rhombohedral SnZn$_2$Sb$_2$Te (R3m) by r²SCAN+rVV10 → compression modulus 49 GPa
orthorhombic Ho$_2$SrO$_4$ (Pnma) by r²SCAN+rVV10 → compression modulus 129 GPa
spinel Zr$_3$N$_4$ by r²SCAN → compression modulus 216 GPa; vs expt.: Zr3N4 (cubic (c-Zr3N4), I-43d): bulk modulus = 219 GPa
tetragonal VLuGe (I4/mmm) by r²SCAN → compression modulus 93 GPa
rhombohedral Fe$_3$MnNbHf (R3m) by r²SCAN → compression modulus 146 GPa
Zr2VB2 (P4/mbm) by r²SCAN → compression modulus 171 GPa
Th5CdAs2Se2 (R-3m) by r²SCAN+rVV10 → compression modulus 96 GPa
α-quartz-type FePO$_4$ (P3$_1$21) by r²SCAN+U → compression modulus 26 GPa; vs expt.: bulk modulus = 24.2 GPa (high-pressure neutron powder diffraction)
tetragonal Al$_3$Be$_2$Rh$_4$Co$_2$ (I4/mmm) by r²SCAN → compression modulus 207 GPa
monoclinic K$_3$SiTe$_3$ (C2/m) by r²SCAN → compression modulus 16 GPa
tetragonal CdNa$_2$OF$_2$ (P4/nmm) by r²SCAN+rVV10 → compression modulus 83 GPa
orthorhombic In$_2$Zn$_4$AsPTe$_4$ (Pmm2) by r²SCAN+rVV10 → compression modulus 56 GPa